First-principles data

Formula & Symmetry & Case & Functional & Remark & Result & lab value \\
\hline
SnPb6Si & P3m1 & - & PET-OMat-S (machine-learned potential) & without LO-TO splitting & highest Γ-point phonon frequency 266 cm-1 & - \\
Ta$_{2}$Nb$_{2}$CN & P3m1, No. 156 & biaxial ε$_{∥}$ = -2%, (11$\bar{2}$0) plane & r²SCAN & - & volume 13.4 Å³/atom & - \\
Ca2Ga4Se3S5 & Pm & - & PBEsol & - & static dielectric constant κ 12.1 & - \\
ordered In$_{0.5}$Al$_{0.5}$P & P3m1, No. 156 & -2.25% [0001] uniaxial strain, lateral dimensions fixed & M08-SO & - & calculated smallest direct gap 4.375 eV & In0.5Al0.5P (alloy, F-43m): smallest direct gap = 2.69 eV (film, 5 K) \\